{"compound": "ZnSiO3", "space_group": "R-3c", "method": "DFT-PBEsol", "theoretical direct gap E_g,dir [eV]": 2.655}
{"compound": "VMoN2", "space_group": "Imm2", "method": "DFT (r2SCAN)", "lowest q = 0 optical phonon frequency ν_opt (minus sign if imaginary) [cm-1]": 262.2}
{"compound": "face-centered cubic Re", "method": "DFT (r2SCAN)", "room-temperature resistivity [μΩ-cm]": 12.1, "measured": "Re (hexagonal, P63/mmc): resistivity = 18.9 μΩ cm (273 K)"}
{"compound": "CsCl-type LiPb", "method": "DFT-PBEsol", "heat of formation [eV atom⁻¹]": -0.30, "measured": "formation enthalpy = -61.2 kJ/mol (β-brass type, 298 K)"}
{"compound": "HfNb3B8", "space_group": "P6/mmm", "method": "DFT-PBEsol", "mean atomic volume [A^3/atom]": 9.2}
{"compound": "ZrNbC", "space_group": "R3m", "system": "at the lattice parameters of TiNbC", "method": "DFT (r2SCAN)", "product of resistivity and electron mean free path in the ab plane [10⁻¹⁶ Ω m²]": 10.31, "ρλ figure of merit for c-axis transport [10⁻¹⁶ Ω m²]": 8.932}
{"compound": "GaBAs2", "space_group": "R3m", "system": "+1.6% (0001) biaxial strain", "method": "PET-OMat-S (machine-learned potential)", "mean atomic volume [A^3/atom]": 19.1}
{"compound": "fluorite-type CoSi2", "space_group": "Fm-3m", "system": "at 15 GPa", "method": "MACE-MPA-0 (machine-learned potential)", "mean atomic volume [A^3/atom]": 12.1, "measured": "CoSi2 (Fm-3m) at ambient pressure: volume = 12.87 Å³/atom (diffraction)"}
{"compound": "TiMoC", "space_group": "I-4m2", "method": "DFT-PBEsol", "unit-cell edge length a [angstrom]": 4.227, "lattice constant c [angstrom]": 8.486, "density ρ [g/cm^3]": 6.828, "average distance from each atom to its closest neighbor [angstrom]": 2.032}
{"compound": "GaAs", "system": "+1.2% [110] uniaxial strain", "method": "DFT-PBE", "theoretical band-gap energy [eV]": 0.29, "measured": "unstrained GaAs (zincblende, F-43m): band gap = 1.43 eV"}
{"compound": "SrAlGeH", "space_group": "P3m1", "system": "+2% (0001) biaxial strain", "method": "SevenNet-0 (machine-learned potential)", "elastic strain energy [meV atom⁻¹]": 3.887, "average in-plane stress (tensile positive) [GPa]": 1.516}
{"compound": "Pd2AuInSn", "space_group": "P3m1", "method": "DFT-PBEsol", "near-Fermi-level density of states (DOS, window half-width ≈ 0.2 eV) [states/eV per atom]": 0.389, "Hill shear modulus [GPa]": 33.93, "Hill-averaged Young's modulus [GPa]": 93.51, "elastic tensor component C11 [GPa]": 179.2, "elastic tensor component C12 [GPa]": 115.3, "elastic tensor component C13 [GPa]": 88.74}